First-principles data

## Co3Cu (I4/mmm)
GGA-PBEsol results
DOS within ~0.2 eV of E_F: 1.265 states/eV per atom
⟨v_F⟩: 2.474 10⁵ m/s
DOS spin polarization near E_F: -74.34 %
max. atomic spin moment m_s: 1.716 Bohr magnetons

## ZnS (P63mc), (11-20) biaxial strain, ε = +1.6%
PET-OMAD-S (machine-learned potential) results
mean atomic volume: 19.6 Å^3/atom
experiment: unstrained ZnS (16-layer polytype, P63mc): volume = 19.78 Å³/atom (diffraction)

## V3B4 (Immm), (010) biaxial strain, ε = +1%
r2SCAN meta-GGA results
distance from boron to the furthest atom in its first coordination sphere: 1.771 Å
lattice strain Δd/d_0 of the (010) planes: -0.546 %

## MnFe5Se6 (P-3m1)
HSEsol results
magnetic moment per atom: 0.42 μB per atom

## Zn6SeTe5 (P3m1)
GGA-PBEsol results
effective mass of electrons: 0.11 mₑ

## AuAg2Sn (Pmm2), (010) biaxial strain, ε = -1.6%
GGA-PBEsol results
DOS within ~0.2 eV of E_F: 0.287 states/eV per atom
energy relative to the unstrained structure: 4.235 meV per atom
mean biaxial stress (tension positive): -2.304 GPa

## RhCoAl2 (P4/mmm)
MACE-MPA-0 (machine-learned potential) results
C44: 120.8 GPa
Voigt-Reuss-Hill Poisson ratio ν_VRH: 0.267
longitudinal acoustic velocity (polycrystalline average): 6.915 km/s
transverse acoustic velocity v_T in polycrystalline form: 3.897 km/s
Debye temperature derived from elastic moduli: 554.7 K

## ZrS2 (P21/c)
GGA-PBEsol results
mean atomic volume: 19.8 Å^3/atom

## Cs2CdSnBr5Cl (Amm2), 6 GPa
PW91 results
theoretical minimum direct energy gap: 1.441 eV

## Ni2GeSi (P21)
GGA-PBEsol results
DOS within ~0.2 eV of E_F: 0.357 states/eV per atom

## NaLiCl2 (R-3m)
HSE06@PBE results
theoretical minimum direct energy gap: 6.719 eV

## LiPC2O6 (R32)
DFT-LDA results
hole eff. mass (directional harmonic avg.): 3.175 mₑ